HSE06 run on GeBi2Te4 [R3m], 2D slab, 1L (remark: doubtful) finished: ionization energy = 4.80 eV
PET-MAD-S 1.6 (machine-learned potential) run on PdIr intermetallic [R-3m] finished: energy of formation = 0.03 eV/atom
HSE06 run on α-GeSe [Pnma], sheet, 1 layer finished: electron affinity = 3.20 eV; vs measured: GeSe (Pnma): electron affinity 4.27 eV (ionisation energy less the band gap)
PBEsol run on cobalt, (0001) thin film, around 14 angstroms thick, outermost cobalt swapped out for silver finished: work function = 4.90 eV
r2SCAN run on HgCdAg2As2S6 [P1] finished: volume = 22.6 Å³/atom
HSEsol run on PdS2, sheet finished: calculated widest gap near the Fermi level = 2.188 eV, calculated gap between filled and empty levels = 2.188 eV
rigid-ion Morse (force field) run on TiZrSrBaO6 [F-43m] finished: bulk modulus = 171 GPa
BLYP run on M'-yttrium tantalate, (010) face, 5.4 Å thick film (remark: doubtful: it includes the strain energy of another functional's geometry) finished: surface energy = 0.42 J/m2
PBEsol run on RuB2 [Pmmn], (100) surface, 4.3 Å film (remark: doubtful) finished: density of states within about 0.2 eV of the Fermi level = 0.461 states/eV per atom
HSE06@PBE run on boron nitride [P-6m2], 2D slab, 2L (remark: doubtful) finished: ionization energy = 6.68 eV
PBEsol run on BaPb3 intermetallic [R-3m], (0001) face, 22.9 Å thick film finished: density of states within about 0.2 eV of the Fermi level = 0.509 states/eV per atom
PBEsol run on Ti2NbAl3 intermetallic [P-3m1] finished: volume = 16.1 Å³/atom
PBEsol run on CoNiGe2Si2 [R-3m], (11-20) surface, 7.7 Å film finished: work function = 4.92 eV
HSE06@PBE run on ordered Sb2Se1.5Te1.5 [Cm], 2D slab, 1L finished: calculated smallest direct gap = 1.223 eV
PBEsol run on Sn2Si3C2Ge3 [R3m], (11-20) face, 3.7 Å thick film finished: work function = 4.51 eV
rVV10 run on PbSnS2 (lead tin sulfide) [Amm2], 2D slab, 5L finished: cleavage energy = 0.66 J/m2
PET-MAD-S 1.6+D3(BJ) (machine-learned potential) run on AlGaPSb [R3m], (11-20) face, 4.1 Å thick film finished: surface energy = 0.68 J/m2
r2SCAN run on strontium [Im-3m] finished: bulk modulus = 10 GPa; vs measured: Sr (fcc, Fm-3m): bulk modulus 11.61 GPa (298 K, annealed)
PBEsol run on Be4ReGa intermetallic [F-43m], Ge on the Ga site, 1 of 8 replaced finished: substitution energy = 0.03 eV
r2SCAN0 run on strontium digermanide [P-3m1] finished: calculated widest gap near the Fermi level = 1.050 eV, calculated gap between filled and empty levels = 1.050 eV
PBE run on CoNiB (cobalt nickel boride) [Fmmm] finished: lattice constant a = 4.209 Å, lattice constant b = 7.006 Å, lattice constant c = 7.070 Å, density = 8.183 g/cm³, mean distance to the nearest neighbour = 2.122 Å, shortest distance between two atoms = 2.105 Å
PET-OMat-S (machine-learned potential) run on TaNb4N5 [Amm2] finished: shear modulus (Hill average) = 213.5 GPa, Young's modulus (Hill average) = 524.4 GPa, Poisson's ratio (Hill average) = 0.228
LDA run on ordered Ge1.5Si1.5N4 [C2], Ga on the Si site (site 2 of 2), 1 of 6 replaced finished: net spin moment of the cell = 0.974 μB, largest spin moment on one atom = 0.070 μB
Buckingham (force field) run on brookite TiO2 [Pbca] finished: volume = 10.6 Å³/atom; vs measured: volume 10.72 Å³/atom (diffraction)